Within DFT (r2SCAN), hexagonal SrSi4O9 in P-6c2 is found to have a static dielectric constant ε_0 of 9.
Within DFT (r2SCAN), CaIn2O4 in Fd-3m is found to have a static dielectric constant ε_0 of 9.
cubic Ba4Po3Te in Pm-3m was studied in DFT-PBEsol, where its static dielectric constant ε_0 equals 14.
Within DFT (r2SCAN), monoclinic Rb2ZrCl2Br4 in C2/m (-2% uniaxial strain along [010]) is found to have a static dielectric constant ε_0 of 9.
YGe2NbO8 in I-4m2 was studied in DFT-PBEsol, where its static dielectric constant ε_0 equals 17.
Within DFT-PBEsol, rhombohedral CsTlI2 in R3m is found to have a static dielectric constant ε_0 of 10.
BeCaSnSiP4 in I-4 was studied in DFT-PBEsol (remark: doubtful), where its static dielectric constant ε_0 equals 14.
rhombohedral CaSb2SnO6 in R3 (+2.25% shear strain between [1-100] and [0001]) was studied in DFT (r2SCAN) (remark: doubtful), where its static dielectric constant ε_0 equals 8.
Within DFT-PBEsol, orthorhombic Al2ZrO5 in Cmcm (remark: doubtful: two programs disagree under PBEsol) is found to have a static dielectric constant ε_0 of 36.
Within DFT-PBEsol, cubic SrCaAuP in F-43m (remark: doubtful) is found to have a static dielectric constant ε_0 of 53.
In the lab, unstrained ZnS (phase not stated) shows a static permittivity of 8.3 (300 K). 10H-ZnS in P63mc (-0.75% biaxial strain in the (11-20) plane) was studied in DFT (r2SCAN), where its static dielectric constant ε_0 equals 8.
Within DFT (r2SCAN), Li2AlIrO4 in P2/m (-1% biaxial strain in the (100) plane) is found to have a static dielectric constant ε_0 of 16.
La4SeS3Po2 in Cm was studied in DFT-PBEsol, where its static dielectric constant ε_0 equals 16.
Within DFT-PBEsol, orthorhombic Zn2ZrO4 in Imma is found to have a static dielectric constant ε_0 of 20.
hexagonal RbNa5H6 in P-62m was studied in DFT (r2SCAN), where its static dielectric constant ε_0 equals 25.
Within DFT-PBEsol, SrSnSeO6 in P312 (on the lattice of CaSnSeO6) is found to have a static dielectric constant ε_0 of 10.
Within DFT (r2SCAN), FrLuTe2 in P63/mmc is found to have a static dielectric constant ε_0 of 12.
cubic LiNbOsPb in F-43m was studied in DFT (LDA) (remark: doubtful), where its static dielectric constant ε_0 equals 50.
trigonal YSc2In3N6 in P-3m1 was studied in DFT-PBEsol (remark: doubtful), where its static dielectric constant ε_0 equals 47.
thortveitite (Sc2Si2O7) was studied in DFT (r2SCAN), where its static dielectric constant ε_0 equals 10.
hexagonal NaAlAsH in P63mc was studied in DFT-PBEsol, where its static dielectric constant ε_0 equals 11.
Within DFT-PBEsol, LiIrSe2 in R-3m (remark: doubtful) is found to have a static dielectric constant ε_0 of 37.
CsK2AsO4 in I-42m was studied in DFT (r2SCAN), where its static dielectric constant ε_0 equals 11.
tetragonal NaLi2BrI2 in I4/mmm (at 1 GPa) was studied in r2SCAN+D3(BJ), where its static dielectric constant ε_0 equals 12.
Experiment gives ZnTe (zincblende, F-43m) a static permittivity of 10.4. Within DFT (r2SCAN), rhombohedral ZnTe in R3m is found to have a static dielectric constant ε_0 of 10.
Within DFT-PBEsol, ScAuO2 in R-3m is found to have a static dielectric constant ε_0 of 15.
Within DFT-PBEsol, RbLi2AsBr6 in R-3 is found to have a static dielectric constant ε_0 of 10.
orthorhombic NaHCl2 in Pnnm was studied in DFT (r2SCAN), where its static dielectric constant ε_0 equals 11.
Measurements on HfSiO4 (I41/amd) find a static permittivity of 9.71 (powder, LCR meter at 1 MHz). tetragonal HfSiO4 in I41/amd was studied in r2SCAN+D3(BJ), where its static dielectric constant ε_0 equals 11.
YCuOSe in P4/nmm (at 2.5 GPa) was studied in N12, where its static dielectric constant ε_0 equals 18.
Cs2Rb2BeAs2 in R-3m was studied in DFT (r2SCAN) (remark: doubtful), where its static dielectric constant ε_0 equals 8.
shirokshinite (K0.5Na0.5MgSi2O5F) (-4.5% uniaxial strain along [100]) was studied in DFT (r2SCAN), where its static dielectric constant ε_0 equals 6.